crystal & symmetry & method & result & lab value \\
\hline
A15 V3Sn & Pm-3n & vdW-DF3-opt2 & V spin moment 0.00 μ_B & - \\
fluorite-type LuH2 & Fm-3m, No. 225 & optB88-vdW & atomic volume 10.5 Å^3/atom & volume 10.62 Å³/atom (diffraction) \\
WB4 & P6_3/mmc, No. 194 & BLYP & shear modulus of a randomly oriented polycrystal 178 GPa; polycrystalline elastic modulus E 439 GPa; isotropic Poisson ratio ν 0.230; elastic constant C11 506 GPa; elastic constant C12 104 GPa; elastic constant C13 97.2 GPa & - \\
B20 CoSi & P213 & revPBE+D3 & elastic constant C33 442 GPa; elastic constant C44 141 GPa; elastic constant C66 141 GPa & C44 115.9 GPa (single crystal, 300 K) \\
Mg7Si4O14(OH)2 & C2, No. 5 & revPBE & atomic volume 9.9 Å^3/atom & Mg7Si4O14(OH)2 (Pmma): volume 9.28 Å³/atom (diffraction) \\
K2Ca(CO3)2 & R-3m, No. 166 & r2SCAN meta-GGA & a 5.381 Å; cell length c 17.994 Å & a = 5.38, c = 18.12 Å (bütschliite) \\
C54 TiSi2 & Fddd, No. 70 & revPBE+D3 & K0 166 GPa & bulk modulus 148.9 GPa (single crystal, Hill average of Nakamura's measured elastic constants) \\
PbB4O7 & Pmn2_1, No. 31 & vdW-DF-cx & atomic volume 8.6 Å^3/atom & volume 8.58 Å³/atom (293 K, diffraction) \\